{"compound": "BaMo4(PO4)6", "space_group": "P1, No. 1", "method": "r2SCAN+U", "ρ [g cm⁻³]": 3.77, "formation energy with respect to competing phases [meV/atom]": 4}
{"compound": "CsHg2Tl9", "space_group": "I4_1/amd, No. 141", "method": "DFT (r2SCAN)", "magnetization M [μ_B/atom]": 0.0}
{"compound": "MgHf3N4", "space_group": "Pm-3m, No. 221", "method": "r2SCAN, quasi-harmonic to first order", "mean linear thermal expansion coefficient at 300 K from r2SCAN [ppm/°C]": 6.4, "linear thermal expansivity α averaged from 300 K to 1000 K using the r2SCAN meta-GGA [ppm/°C]": 7.6, "r2SCAN Grüneisen parameter γ at 300 K": 1.70, "r2SCAN thermal pressure coefficient at 300 K [MPa/K]": 4.85}
{"compound": "Be2SnSiP4", "space_group": "I-4, No. 82", "method": "Boltzmann equation in r2SCAN", "wave-like tunneling fraction of the lattice thermal conductivity at 300 K from the Boltzmann transport equation with r2SCAN [%]": 0.00, "κ_L anisotropy (max/min) at 300 K from the r²SCAN phonon BTE": 1.25, "300 K lattice thermal conductivity (LTC) in the lowest-κ direction from r2SCAN Boltzmann transport calculations [W/(m K)]": 36.88, "r2SCAN BTE mode-averaged phonon linewidth normalized by frequency at 300 K [%]": 0.30, "directionally averaged lattice thermal conductivity κ_L at 300 K from the r2SCAN phonon BTE [W/(m K)]": 43.12}
{"compound": "Fe5Ni", "space_group": "Cmmm, No. 65", "method": "DFT (r2SCAN)", "formation energy from the elements [eV per atom]": 0.0}
{"compound": "Zr2CN", "space_group": "R-3m, No. 166", "method": "DFT (r2SCAN)", "electrical resistivity at 300 K [μΩ·cm]": 13}
{"compound": "Sr6Nb2O11", "space_group": "P1, No. 1", "method": "r2SCANh", "remark": "without LO-TO splitting", "highest optical phonon frequency at Γ [1/cm]": 792}
{"compound": "Be2GeSiP4", "space_group": "I-4, No. 82", "method": "PBEsol, with HSE06's band energies", "n-type weighted mobility μ_n(m_d*/m_0)^(3/2) [cm2/V·s]": 180, "c-axis electron mobility [cm2/V·s]": 680}
{"compound": "ThOs2Ge2", "space_group": "I4/mmm, No. 139", "method": "rev-vdW-DF2", "magnetization M [μ_B/atom]": 0.0}
{"compound": "Sr2F5", "space_group": "R3m, No. 160", "method": "DFT (r2SCAN)", "ρ [g cm⁻³]": 4.49, "formation energy with respect to competing phases [meV/atom]": 56, "cohesive energy of the solid [eV per atom]": 4.73}
{"compound": "Ge4Te3S", "space_group": "Pmn2_1, No. 31", "method": "r2SCAN+rVV10", "formation energy from the elements [eV per atom]": -0.1}
{"compound": "cubic K2Sn2O3", "method": "Boltzmann equation in r2SCAN+rVV10", "wave-like tunneling fraction of the lattice thermal conductivity at 300 K from the Boltzmann transport equation with r2SCAN [%]": 15.11, "κ_L anisotropy (max/min) at 300 K from the r²SCAN phonon BTE": 1.00, "300 K lattice thermal conductivity (LTC) in the lowest-κ direction from r2SCAN Boltzmann transport calculations [W/(m K)]": 1.51, "r2SCAN BTE mode-averaged phonon linewidth normalized by frequency at 300 K [%]": 4.05, "r²SCAN+rVV10 κ_l,avg at T = 300 K [W/(m K)]": 1.51}
{"compound": "Ba2ReO5", "space_group": "Pnma", "method": "DFT (r2SCAN)", "theoretical bandgap [eV]": 0.2}
{"compound": "15R-ZnS", "space_group": "R3m", "lab value": "ZnS (phase not stated): cohesive energy 3.16 eV per atom; ZnS (wurtzite, P63mc): density 4.075 g/cm³", "method": "r2SCAN+rVV10", "ρ [g cm⁻³]": 4.18, "formation energy with respect to competing phases [meV/atom]": -568, "cohesive energy of the solid [eV per atom]": 3.35}
{"compound": "brannerite-type MgV2O6", "space_group": "C2/m", "lab value": "volume 11.28 Å³/atom (diffraction)", "method": "DFT (r2SCAN)", "average volume per atom [Å3/atom]": 11}
{"compound": "LiGe3SbTe5(10-14) surface", "space_group": "R3m, No. 160", "method": "r2SCAN+rVV10", "remark": "may be polar", "surface energy σ [J m-2]": 0.4}